First-principles data

CuAlI4, freestanding sheet, biaxial in-plane strain ε = +0.5% | PW91 | IP: 4.88 eV
MgCoO2 (space group P3m1), on the lattice of MgMnO2 | WC | magnetization M: 0.75 μB per atom
tetragonal Ba2RuTiO6 (space group P4/mmm, no. 123) | SevenNet-l3i5 (machine-learned potential) | bulk modulus B: 156 GPa
tetragonal SrPbNb2O6 (space group I-42m, no. 121) | MACE-MPA-0 (machine-learned potential) (remark: without LO-TO splitting) | highest phonon wavenumber at q = 0 (without LO–TO splitting): 596 cm^-1
trigonal Hf5TaC4 (space group P-3m1, no. 164) | PBEsol | crystal density: 12.84 g/cm3 | nearest-neighbor distance averaged over all atoms: 2.214 Å | lattice parameter a: 3.228 Å | lattice constant c: 16.07 Å | mean Ta-site bond distance (CN = 6): 2.264 Å
Ta4CrC5 (space group R-3m) | PBEsol (remark: doubtful) | magnetization M: 0.17 μB per atom
orthorhombic ordered Sn0.1Ge0.9 (space group Imm2, no. 44), uniaxial strain ε = +1.6% along [001] | r2SCAN | theoretical E_g: 0.00 eV [experimental value: Sn0.1Ge0.9 (alloy, Fd-3m): smallest direct gap 0.53 eV (film, 59 nm, 82 K, photovoltage spectroscopy)]
Ba2TiNbO6 (space group P4/mmm), at 10 GPa | MACE-MPA-0 (machine-learned potential) (remark: without LO-TO splitting) | highest phonon wavenumber at q = 0 (without LO–TO splitting): 545 cm^-1
FeS, freestanding sheet, uniaxial strain ε_yy = -0.75%, y in-plane and ⊥ shortest lattice vector | optB88-vdW | N(E) within ~0.2 eV of E_F: 0.543 states/eV per atom | elastic strain energy: 0.090 meV per atom | in-plane uniaxial stress (+ tensile, − compressive): -0.303 N/m
tetragonal InGa3Al2N6 (space group P-4m2, no. 115), ε_biax = -1.5% in the (110) plane | PBE | lattice parameter a: 3.238 Å | lattice constant c: 13.56 Å | crystal density: 5.399 g/cm3 | nearest-neighbor distance averaged over all atoms: 1.951 Å | shortest center-to-vertex distance in the In coordination polyhedron: 2.134 Å | longest In bond length in the first coordination shell: 2.134 Å
trigonal ordered In0.5Al0.5N (space group P3m1, no. 156), +1.5% (0001) biaxial strain, out-of-plane dimension fixed | r²SCAN+D3(BJ) | minimum optical phonon frequency ω_min at the Γ point (imaginary modes negative): 154.4 cm^-1 | mean clamped-ion dielectric constant: 5.661 | directionally averaged long-wavelength refractive index: 2.379
yavapaiite-type BaGeP2O8 (space group C2/m), -2% uniaxial strain along [100] | PBEsol | mean atomic volume: 12.9 Å³ per atom [experimental value: unstrained BaGeP2O8 (C2/m): volume 12.95 Å³/atom (293 K, diffraction)]
orthorhombic TiCrO2Br2 (space group Pmm2, no. 25) | LDA | N(E) within ~0.2 eV of E_F: 0.678 states/eV per atom | spin polarization near E_F: 95.61 % | largest atomic spin magnetic moment: 3.140 μB
rhombohedral BAlNP (space group R3m, no. 160), ε_biax = +1% in the (0001) plane | PBEsol | lattice parameter a: 3.190 Å | lattice constant c: 15.85 Å | crystal density: 2.953 g/cm3 | nearest-neighbor distance averaged over all atoms: 1.773 Å | shortest center-to-vertex distance in the N coordination polyhedron: 1.591 Å | longest N bond length in the first coordination shell: 1.591 Å
monoclinic LaAgSTe (space group P21/c, no. 14), ε_biax = -0.8% in the (010) plane | MACE-MPA-0 (machine-learned potential) | mean atomic volume: 25.5 Å³ per atom
monoclinic Ta7WC6Si2 (space group Cm, no. 8), uniaxial strain ε = -1.6% along [001] | PBE | mean atomic volume: 12.7 Å³ per atom
orthorhombic ordered Sn0.5Ge0.5O2 (space group Pmn21, no. 31), ε_biax = +2% in the (010) plane | HSE06@PBE | theoretical lowest direct bandgap: 2.006 eV
K3FeSi2O7 (space group P63/mmc) | PBE+U | magnetization M: 0.39 μB per atom
monoclinic NaMnF5 (space group C2/c, no. 15) | PBE+U | lattice parameter a: 8.984 Å | b lattice parameter: 6.585 Å | lattice constant c: 7.469 Å | conventional-cell β: 114.7 deg
trigonal ordered In0.5Al0.5As0.5Sb0.5 (space group P3m1, no. 156), uniaxial strain ε = +1% along [11-20] | LDA | mean atomic volume: 27.9 Å³ per atom
GaAlB2N4 (space group Amm2), +2% uniaxial strain along [100] | HSE06@PBE | theoretical lowest direct bandgap: 4.498 eV
ZrSiO4 (space group Cmmm) | r2SCAN | theoretical E_g: 1.93 eV [experimental value: ZrSiO4 (amorphous): band gap 6.0 eV]
tetragonal Ca2ScAsO6 (space group I4/m, no. 87) | PBEsol | electron effective mass: 0.59 m₀
tetragonal LiBGeO4 (space group I-4, no. 82) | PBE (remark: doubtful) | m_h* (harmonic average over directions): 4.108 m₀